First-principles data

Task: estimate the DFT-r2SCAN result for Y$_2$HfSi (space group I4/mcm).
Answer: highest magnetic moment on any atom 0.27 μ_B, magnetisation μ$_{0M}$ 0.00 T, magnitude of the spin polarisation of the Fermi-level density of states 0.00 % and E(lowest non-FM order) − E(FM) -23 meV per magnetic atom

Q: What does DFT-r2SCAN give for Ti$_2$Mn$_2$CoSn (space group P-3m1)?
A: The highest magnetic moment on any atom is 3.05 μ_B, the magnetisation μ$_{0M}$ is 0.67 T, the magnitude of the spin polarisation of the Fermi-level density of states is 36 % and the E(lowest non-FM order) − E(FM) is 83 meV per magnetic atom.

Task: estimate the r²SCAN+rVV10 result for Bi$_2$IrO$_7$ (space group C2/c).
Answer: highest magnetic moment on any atom 0.32 μ_B, magnetisation μ$_{0M}$ 0.00 T, magnitude of the spin polarisation of the Fermi-level density of states 0.00 % and E(lowest non-FM order) − E(FM) -23 meV per magnetic atom

Task: estimate the DFT-r2SCAN result for chromium(II) sulfide (space group P2$_1$/c).
Answer: highest magnetic moment on any atom 3.27 μ_B, magnetisation μ$_{0M}$ 0.00 T and E(lowest non-FM order) − E(FM) -116 meV per magnetic atom
When CrS (monoclinic, C2/c) is measured, the ordered moment is 3.4 μB (for Cr, neutron diffraction).

Task: estimate the r²SCAN+U+rVV10 result for Bi$_2$VO$_4$ (space group P2$_1$/c) (remark: the magnetic order is undecided).
Answer: highest magnetic moment on any atom 1.44 μ_B, magnetisation μ$_{0M}$ 0.16 T, magnitude of the spin polarisation of the Fermi-level density of states 81 % and E(lowest non-FM order) − E(FM) 0.0 meV per magnetic atom

Q: What does DFT-r2SCAN give for WMn$_2$B$_4$ (space group Immm)?
A: The highest magnetic moment on any atom is 2.16 μ_B, the magnetisation μ$_{0M}$ is 0.82 T, the magnitude of the spin polarisation of the Fermi-level density of states is 29 % and the E(lowest non-FM order) − E(FM) is 19 meV per magnetic atom.

Task: estimate the r²SCAN+U result for CrWO$_4$ (space group Cmmm).
Answer: highest magnetic moment on any atom 2.47 μ_B, magnetisation μ$_{0M}$ 0.73 T and E(lowest non-FM order) − E(FM) 12 meV per magnetic atom

Task: estimate the DFT-r2SCAN result for NiAs-type CrSe (space group P63/mmc).
Answer: highest magnetic moment on any atom 3.71 μ_B, magnetisation μ$_{0M}$ 1.21 T, magnitude of the spin polarisation of the Fermi-level density of states 100 % and E(lowest non-FM order) − E(FM) 27 meV per magnetic atom
Experiment gives CrSe (P63/mmc) an ordered moment of 2.9 μB (powder, for Cr, in the basal plane, neutron diffraction).

Task: estimate the DFT-r2SCAN result for BiRuO4 (space group P21/c).
Answer: highest magnetic moment on any atom 1.26 μ_B, magnetisation μ$_{0M}$ 0.00 T and E(lowest non-FM order) − E(FM) -162 meV per magnetic atom

Task: estimate the DFT-r2SCAN result for HgMnS$_2$ (space group C2/m).
Answer: highest magnetic moment on any atom 4.34 μ_B, magnetisation μ$_{0M}$ 0.00 T and E(lowest non-FM order) − E(FM) -25 meV per magnetic atom

Q: What does r²SCAN+rVV10 give for Au2MoCO6 (space group P-1, No. 2)?
A: The highest magnetic moment on any atom is 0.57 μ_B, the magnetisation μ$_{0M}$ is 0.00 T, the magnitude of the spin polarisation of the Fermi-level density of states is 0.00 % and the E(lowest non-FM order) − E(FM) is -11 meV per magnetic atom.

Q: What does r²SCAN+rVV10 give for HgReCl6 (space group P-31c)?
A: The highest magnetic moment on any atom is 1.75 μ_B, the magnetisation μ$_{0M}$ is 0.00 T and the E(lowest non-FM order) − E(FM) is -40 meV per magnetic atom.

Task: estimate the DFT-r2SCAN result for Co$_3$ZnGa$_3$ (space group Pmmm).
Answer: highest magnetic moment on any atom 1.04 μ_B, magnetisation μ$_{0M}$ 0.00 T, magnitude of the spin polarisation of the Fermi-level density of states 0.00 % and E(lowest non-FM order) − E(FM) -39 meV per magnetic atom

Task: estimate the DFT-r2SCAN result for Ru3O4 (space group Fd-3m) (remark: the magnetic order is undecided).
Answer: highest magnetic moment on any atom 1.05 μ_B, magnetisation μ$_{0M}$ 0.00 T and magnitude of the spin polarisation of the Fermi-level density of states 100 %

Q: What does DFT-r2SCAN give for NbV$_2$Mn$_6$ (space group Fmmm)?
A: The highest magnetic moment on any atom is 3.42 μ_B, the magnetisation μ$_{0M}$ is 0.00 T and the magnitude of the spin polarisation of the Fermi-level density of states is 0.00 %.

Task: estimate the r²SCAN+U result for Cu2NiSiO6 (space group R3).
Answer: highest magnetic moment on any atom 1.39 μ_B, magnetisation μ$_{0M}$ 0.26 T and E(lowest non-FM order) − E(FM) -83 meV per magnetic atom

Q: What does r²SCAN+U give for V$_3$As$_2$O$_9$ (space group P4bm) (remark: the magnetic order is undecided)?
A: The highest magnetic moment on any atom is 0.71 μ_B, the magnetisation μ$_{0M}$ is 0.06 T and the E(lowest non-FM order) − E(FM) is -6 meV per magnetic atom.

Task: estimate the DFT-r2SCAN result for Cr3Ga (space group P4/mmm).
Answer: highest magnetic moment on any atom 2.76 μ_B, magnetisation μ$_{0M}$ 0.64 T and magnitude of the spin polarisation of the Fermi-level density of states 67 %

Task: estimate the r²SCAN+rVV10 result for Co$_2$PtS$_3$ (space group I4/mmm).
Answer: highest magnetic moment on any atom 1.39 μ_B, magnetisation μ$_{0M}$ 0.00 T, magnitude of the spin polarisation of the Fermi-level density of states 0.00 % and E(lowest non-FM order) − E(FM) -58 meV per magnetic atom

Q: What does DFT-r2SCAN give for Mn$_3$RhN antiperovskite?
A: The highest magnetic moment on any atom is 3.17 μ_B, the magnetisation μ$_{0M}$ is 0.00 T, the magnitude of the spin polarisation of the Fermi-level density of states is 0.00 % and the E(lowest non-FM order) − E(FM) is -193 meV per magnetic atom.

Q: What does r²SCAN+U give for CsVF$_3$ (space group R3m)?
A: The highest magnetic moment on any atom is 2.32 μ_B, the magnetisation μ$_{0M}$ is 0.00 T and the E(lowest non-FM order) − E(FM) is -39 meV per magnetic atom.

Q: What does DFT-r2SCAN give for YCoZn$_4$ (space group P-6m2)?
A: The highest magnetic moment on any atom is 1.53 μ_B, the magnetisation μ$_{0M}$ is 0.00 T, the magnitude of the spin polarisation of the Fermi-level density of states is 0.00 % and the E(lowest non-FM order) − E(FM) is -24 meV per magnetic atom.

Q: What does DFT-r2SCAN give for CaTi$_5$Ag (space group P2$_1$/m)?
A: The highest magnetic moment on any atom is 0.71 μ_B, the magnetisation μ$_{0M}$ is 0.01 T and the magnitude of the spin polarisation of the Fermi-level density of states is 9 %.

Task: estimate the DFT-r2SCAN result for MnAlSi2 (space group Cmmm).
Answer: highest magnetic moment on any atom 1.57 μ_B, magnetisation μ$_{0M}$ 0.27 T, magnitude of the spin polarisation of the Fermi-level density of states 30 % and E(lowest non-FM order) − E(FM) 4 meV per magnetic atom

Task: estimate the r²SCAN+U result for YMnInO$_5$ (space group Pbam) (remark: the magnetic order is undecided).
Answer: highest magnetic moment on any atom 2.64 μ_B, magnetisation μ$_{0M}$ 0.37 T and E(lowest non-FM order) − E(FM) 0.0 meV per magnetic atom

Q: What does r²SCAN+U give for Zn$_2$Co$_3$O$_8$ (space group P6$_3$mc)?
A: The highest magnetic moment on any atom is 0.82 μ_B, the magnetisation μ$_{0M}$ is 0.00 T and the E(lowest non-FM order) − E(FM) is -1 meV per magnetic atom.

Task: estimate the DFT-HSE06 result for BiNbReO6 (space group Pna21).
Answer: highest magnetic moment on any atom 1.42 μ_B, magnetisation μ$_{0M}$ 0.00 T and E(lowest non-FM order) − E(FM) -28 meV per magnetic atom

Q: What does DFT-r2SCAN give for MnPt (space group P4/mmm)?
A: The highest magnetic moment on any atom is 4.04 μ_B, the magnetisation μ$_{0M}$ is 0.00 T, the magnitude of the spin polarisation of the Fermi-level density of states is 0.00 % and the E(lowest non-FM order) − E(FM) is -184 meV per magnetic atom.
In experiments on MnPt (P4/mmm), the ordered moment is 4.3 μB (for Mn, neutron diffraction).

Q: What does r²SCAN+U give for NiMoO$_3$ (space group Pnma)?
A: The highest magnetic moment on any atom is 1.61 μ_B, the magnetisation μ$_{0M}$ is 0.00 T and the E(lowest non-FM order) − E(FM) is -92 meV per magnetic atom.

Task: estimate the DFT-r2SCAN result for Sc3Ge (space group P21/m) (remark: the magnetic order is undecided).
Answer: highest magnetic moment on any atom 0.27 μ_B, magnetisation μ$_{0M}$ 0.13 T and magnitude of the spin polarisation of the Fermi-level density of states 24 %

Task: estimate the DFT-r2SCAN result for Nb4Cr3Cu3 (space group P-3m1).
Answer: highest magnetic moment on any atom 2.95 μ_B, magnetisation μ$_{0M}$ 0.00 T and magnitude of the spin polarisation of the Fermi-level density of states 0.00 %

Task: estimate the DFT-r2SCAN result for Co$_2$NbSi (space group Fm-3m).
Answer: highest magnetic moment on any atom 1.41 μ_B, magnetisation μ$_{0M}$ 0.68 T, magnitude of the spin polarisation of the Fermi-level density of states 80 % and E(lowest non-FM order) − E(FM) 79 meV per magnetic atom